DFT results

Compound, Symmetry, Case, Functional, Calculated bandgap [eV], lab value
Ti₃VN₄, Cmmm, -0.75% biaxial strain parallel to (001), DFT-r2SCAN, 0.00, -
La₂Cu₂AlInGa₄, Pmm2, -, HISS+SOC, 0.00, -
Hg₆S₅Te, C2, lattice parameters set to Cd₆S₅Te values, DFT-r2SCAN, 0.00, -
Zr2Co3NiSi4, C222, -, MS1, 0.00, -
Au₂I₄BrCl, Pm, lattice parameters set to Cu₂I₄BrCl values, DFT-PBEsol, 0.74, -
Mo₁₆AgAu, C2/m, -, DFT-HSE06, 0.00, -
Si2S3Se, P1, P1 order, r2SCAN+D4, 3.03, -
RbAuTeSe₂, C2/c, -, DFT-r2SCAN, 1.28, -
C₂N₄O₄S₃, C2/c, -1% biaxial strain parallel to (001), HSE06+D3, 2.77, -
Li₃TaO₄, I-43m, -, DFT-PBEsol, 4.44, "Li3TaO4 (alloy, Fm-3m): band gap 4.65 eV"
BaZnSi, P6₃/mmc, +1.2% biaxial strain parallel to (10-10), MVS, 0.00, -
Ba₂CuSi₂O₇, P-42₁m, at 2 GPa, r2SCAN0, 5.18, -
Sc₂CuInO₅, P3m1, at 6 GPa, Hartree-Fock, 8.10, -
Mg2Zn3S2O3, P1, -, optB86b-vdW, 1.67, -
PbSn₄HgSe₆, P2/m, +2% biaxial strain parallel to (010), DFT-HSE06, 0.00, -
In5C3As, P63mc, -, DFT-HSE06, 0.00, -
C14 TaCo2, P63/mmc, +3% uniaxial strain along [11-20], DFT-r2SCAN, 0.00, -
Be₂Zn₃S₅, R3m, uniaxially strained by -1.2% along [0001], DFT-HSE06, 3.91, -
Cs2AlH5, P4/mmm, -, DD-r2SCANH, 4.49, -
Ruddlesden–Popper Sr₃Ti₂O₇, -, -0.75% biaxial strain parallel to (100), rSCAN, 2.36, "unstrained Sr3Ti2O7 (layered perovskite, I4/mmm): band gap 3.2 eV"
V₃Se₄Te₂, P3m1, -, HSE06+D3(BJ), 0.00, -
La₄GeSi₃, Pmm2, -1.5% biaxial strain parallel to (001), DFT-PBEsol, 0.00, -
NiGaO₃, P6₃/mmc, -, SCAN, 0.00, -
SrPtO₃, Cmcm, -, DFT-HSE06, 2.84, -